crystal, symmetry, system, method, remark, result, observed
cubic TlF, "Fm-3m, #225", -, DFT (r2SCAN), -, average electron effective mass 0.29 m₀, -
trigonal Ga2In4Te3Se3, "P3m1, #156", +1.2% biaxial strain in the (0001) plane, r²SCAN+D3(BJ), -, strain energy per atom 2.156 meV atom⁻¹; mean in-plane stress σ∥ (positive = tensile) 0.947 GPa, -
monoclinic Pd8CoFe2, "C2/m, #12", -, PBEsol+DMFT, -, largest persistent d-electron local moment in the paramagnet 2.958 Bohr magnetons; maximum instantaneous local moment of a d shell 3.074 Bohr magnetons, -
tetragonal SnPt14Mn, "P4/mmm, #123", -, DFT (r2SCAN), -, enthalpy of formation -0.21 eV atom⁻¹, -
monoclinic Pt8Co3, "C2/m, #12", -, SOGGA, -, net magnetization 0.75 μ_B/atom, -
monoclinic BiSbSe3, "Cm, #8", -, DFT (r2SCAN), -, enthalpy of formation -0.32 eV atom⁻¹, -
hexagonal AlZn2Ni, "P63/mmc, #194", on the lattice of PtZn2Al, hybrid DFT (HSE06), -, computed energy gap 0.00 eV, -
cubic Al4CoZnO8, "F-43m, #216", -, PBEsol+DMFT, -, largest persistent d-electron local moment in the paramagnet 2.867 Bohr magnetons; maximum instantaneous local moment of a d shell 2.890 Bohr magnetons, -
cubic FeSi2, "Fm-3m, #225", +1.5% biaxial strain in the (111) plane, vdW-DF-cx, -, N(E) within ~0.2 eV of EF 0.868 states/eV per atom; average band velocity magnitude at EF 4.006 10⁵ m/s; strain energy per atom 3.118 meV atom⁻¹; mean in-plane stress σ∥ (positive = tensile) 2.506 GPa, -
cubic CuPd2Ge, "Fm-3m, #225", -, SevenNet-l3i5 (machine-learned potential), -, compression modulus 145 GPa, -
rhombohedral CaSrS2O8, "R-3, #148", -0.8% uniaxial strain along [0001], LAK, -, average electron effective mass 0.48 m₀, -
tetragonal BiZnCaSb, "I4/mmm, #139", -1% biaxial strain in the (100) plane, DFT (r2SCAN), -, average volume per atom 26.6 Å³/atom, -
Na3Ga, P4/mmm, -, DFT (PBEsol), -, calculated density 2.020 g cm⁻³; mean distance to the closest neighbouring atom 3.202 Å; a-axis lattice constant 3.491 Å; c 9.359 Å; first-shell ⟨d⟩ at the Na site 3.524 Å, -
cubic VKN2, "Fd-3m, #227", -, HSE03, -, lowest zone-center optical phonon frequency (negative if imaginary) -141.8 cm-1, -
Cu3Au-type InNi3, -, +1.8% shear strain between [110] and [001], PET-OMat-S (machine-learned potential), -, strain energy per atom 1.229 meV atom⁻¹; τ_shear 1.669 GPa, -
Ruddlesden-Popper Ba2SnO4, I4/mmm, -, TASK, -, strong-absorption onset (α = 10 μm⁻¹) 5.514 eV; reflectance at 589 nm 9.326 %; index of refraction n for 589 nm light 1.879; imaginary part of the refractive index at 589 nm 0.000; index of refraction n for 193 nm light 2.241; imaginary part of the refractive index at 193 nm 0.317, -
tetragonal BiInAu2, "P4/mmm, #123", -2.25% uniaxial strain along [100], WC, doubtful, average band velocity magnitude at EF 9.779 10⁵ m/s, -
C6H17BiN2O5, P-1, -, rVV10, -, average electron effective mass 1.93 m₀, -
tetragonal Ir2ZrSi2, "I4/mmm, #139", -, DFT (PBEsol), -, compression modulus 229 GPa, -
SrPtNi4, P-6m2, -, DFT (PBEsol), -, enthalpy of formation -0.11 eV atom⁻¹, -
triclinic RbKSe2O8F2, "P1, #1", -2% biaxial strain in the (010) plane, HSEsol, -, computed energy gap 5.18 eV, -
rhombohedral Zn3CdSe3Te, "R3m, #160", -, GAM, -, computed energy gap 0.72 eV, -
ScTiCu2Si2, P21/m, on the lattice of ZrScCu2Si2, SG4, -, N(E) within ~0.4 eV of EF 0.551 states/eV per atom, -
Ca2ScAg4Ge3, P-4m2, on the lattice of Ca2ScPd4Ge3, DFT (PBEsol), -, compression modulus 110 GPa, -
hexagonal PbIn2C, "P63/mmc, #194", on the lattice of In2SnC, hybrid DFT (HSE06), -, N(E) within ~0.2 eV of EF 0.206 states/eV per atom, -
tetragonal WZrGe, "I4/mmm, #139", -, DFT (r2SCAN), -, calculated density 10.79 g cm⁻³; mean distance to the closest neighbouring atom 2.740 Å; a-axis lattice constant 3.864 Å; c 14.33 Å; average W-site bond length (8 nearest neighbors) 2.727 Å, -
tetragonal LaO2, "P42/mnm, #136", -, DFT (r2SCAN), "doubtful: a missing or small moment may come from starting with too little spin, or none", enthalpy of formation -2.74 eV atom⁻¹, -
Hf4GaO8, F-43m, -, DFT (r2SCAN), -, computed energy gap 0.00 eV, -
tetragonal CuAg9, "P4/m, #83", -, r²SCAN+D4, -, N(E) within ~0.2 eV of EF 0.261 states/eV per atom, -
trigonal Co2Ir, "P-3m1, #164", +0.8% biaxial strain in the (0001) plane, MACE-MPA-0 (machine-learned potential), -, strain energy per atom 2.810 meV atom⁻¹; mean in-plane stress σ∥ (positive = tensile) 4.432 GPa, -
tetragonal Pd2Rh2SbAs, "P4mm, #99", +1% uniaxial strain along [110], DFT (PBEsol), -, average volume per atom 16.3 Å³/atom, -
alpha-Ga4GeO8, -, +1.5% uniaxial strain along [010], GFN1-xTB (tight binding), -, average volume per atom 11.6 Å³/atom, unstrained Ga4GeO8 (C2/m): volume = 10.84 Å³/atom (diffraction)